Simulation summary

formula  symmetry  method  result  experiment
cadmium metaborate  #40  DFT (r2SCAN)  density 5.32 g/cm3; cohesive energy per atom 5.78 eV per atom  -
MnOsO4  #14  DFT (r2SCAN)  maximum atomic magnetic moment μ_max 2.57 μ_B; magnetisation μ_0M 0.00 T; energy gain of the FM state over the most stable alternative spin configuration -42 meV per magnetic atom  -
NaBeAs  #62  HSEsol  atomic volume 15.8 Å^3/atom  NaBeAs (P63/mmc): volume = 18.85 Å³/atom (diffraction)
TmAlSi  #63  DFT (r2SCAN)  density 6.60 g/cm3; energy relative to competing phases -10 meV per atom; electronic DOS g(E_F) 0.27 per eV per atom  -
barium sulphide  #194  HSEsol  calculated minimum direct energy gap 3.17 eV; density 4.40 g/cm3; energy relative to competing phases 37 meV per atom  BaS (NaCl structure, Fm-3m): smallest direct gap = 3.94 eV (2 K, at X); BaS (cubic, Fm-3m): density = 4.25 g/cm³ (298 K)
bismuth zinc titanate  #8  HSE06+D3  formation enthalpy -1.84 eV per atom  -
MgZn2S3  #44  DD-RSH-CAM with spin-orbit coupling  calculated DD-RSH-CAM direct–fundamental gap difference E_g,dir − E_g 0.00 eV  -
KFePtF6  #216  r²SCAN linear response  energy width of the spin-wave dispersion from a linear-response (LR) calculation 267 meV; θ_CW (linear response) -448 K; spin wave stiffness coefficient calculated by the linear-response method 923 meV Å²; MFA Curie temperature from linear-response J_ij 802 K  -
TlV5S8  #8  DFT (r2SCAN)  atomic volume 18.3 Å^3/atom  TlV5S8 (C2): volume = 17.02 Å³/atom (diffraction)
Ca2PdGe  #63  DFT (r2SCAN)  net magnetization 0.00 μ_B/atom  -
AgYTe2  #113  hybrid DFT (HSE06)  calculated minimum direct energy gap 1.51 eV  -
RbAs  #19  DD-r²SCANH with spin-orbit coupling  calculated band gap E_g 1.64 eV  -
ZnGa4TcTe8  P-4  r²SCAN+rVV10  energy gain of noncollinear order over the lowest collinear state 0.0 meV per magnetic atom; noncollinear stabilization energy with the crystal structure held fixed 0.0 meV per magnetic atom; E(lowest coplanar or collinear) − E(noncoplanar) 0.0 meV per magnetic atom; energy gain of the lowest magnetic state found (collinear or noncollinear) over the trial's own order 0.0 meV per magnetic atom; net magnetisation per magnetic atom with non-collinear spins allowed 0.00 μ_B; net magnetization after relaxing the spin orientations 0.00 T  -
Co3O2(BO3)  P2/m  r²SCAN+U  maximum atomic magnetic moment μ_max 2.58 μ_B; magnetisation μ_0M 0.00 T; energy gain of the FM state over the most stable alternative spin configuration -20 meV per magnetic atom  Co3O2(BO3) (Pbam): ordered moment = 3.8 μB (for Co, the largest of four cobalt sites, at a low temperature, by neutron diffraction)
Mg2Pb  Fm-3m  r²SCAN+rVV10  formation enthalpy -0.16 eV per atom  formation enthalpy = -0.1821 eV/atom
NaBiO2  #15  DFT-PBE  density 6.79 g/cm3; energy relative to competing phases -17 meV per atom; cohesive energy per atom 3.82 eV per atom  -